According to PBEsol, MgCdS2 [P3m1] (on the lattice of MgCdSe2) has a static dielectric constant of 10. At the LDA level, K2O [Fm-3m] shows a static dielectric constant of 8. Experiment gives it a static permittivity of 16 (at 450 MHz). According to PBE, ordered Sc0.5In0.5N [R-3m, No. 166] has a static dielectric constant of 49. At the PBE+D3(BJ) level, 1T-hafnium(IV) sulfide [P-3m1, No. 164] (biaxial ε_∥ = -1%, (0001) plane) shows a static dielectric constant of 31. As measured, unstrained HfS2 (CdI2 type, P-3m1) has a static permittivity of 23.1 (in the basal plane, 298 K, from oscillator fit to reflectance, infrared reflectance). At the r2SCAN level, wurtzite silver monobromide [P63mc, No. 186] shows a static dielectric constant of 6. In experiments on AgBr (Fm-3m), the static permittivity is 13.1 (at 2 MHz). According to PBEsol, ordered Hf0.5Zr0.5O2 [P-4m2, No. 115] (at the lattice parameters of HfTiO4) has a static dielectric constant of 28. Experiment gives Hf0.5Zr0.5O2 (ferroelectric orthorhombic, Pca21) a static permittivity of 40 (film, 10 nm, C-V measurement). According to PBE, hexagonal salt of tartar ([0001] axis strained uniaxially by -3%) has a static dielectric constant of 10. As measured, unstrained K2CO3 (P21/c) has a static permittivity of 4.96 (291 K, dielectric measurement at 200 kHz). At the PBE level, Zn5S2SeTe2 [I-4m2, No. 119] (remark: doubtful) shows a static dielectric constant of 11. At the PBEsol level, hexagonal gallium monophosphide ([11-20] axis strained uniaxially by +1.6%) (remark: doubtful) shows a static dielectric constant of 12. When unstrained GaP (F-43m) is measured, the static permittivity is 10.7. At the PBEsol level, CaH2 (calcium dihydride) [Pnma, No. 62] (at the lattice parameters of SrH2) shows a static dielectric constant of 21. At the r2SCAN level, β-beryllium monoxide (biaxial ε_∥ = +2%, (001) plane) shows a static dielectric constant of 7. Experimentally, unstrained BeO (P63mc) has a static permittivity of 6.6 (at 10 GHz). According to PBE+D3(BJ), BiTeCl [P63mc] (remark: doubtful) has a static dielectric constant of 24. According to PBE, SrCa2F6 [I4/mmm, No. 139] ((001)-plane biaxial strain: +2%, cell clamped out of plane) has a static dielectric constant of 10. At the r2SCAN level, otavite (cadmium(II) carbonate) (biaxial ε_∥ = -3.6%, (10-10) plane) shows a static dielectric constant of 11. According to LDA, TiSi7C8 [P3m1, No. 156] has a static dielectric constant of 13. At the PBE level, TiSiC2 [P3m1, No. 156] (biaxial ε_∥ = -1%, (0001) plane) (remark: doubtful) shows a static dielectric constant of 23.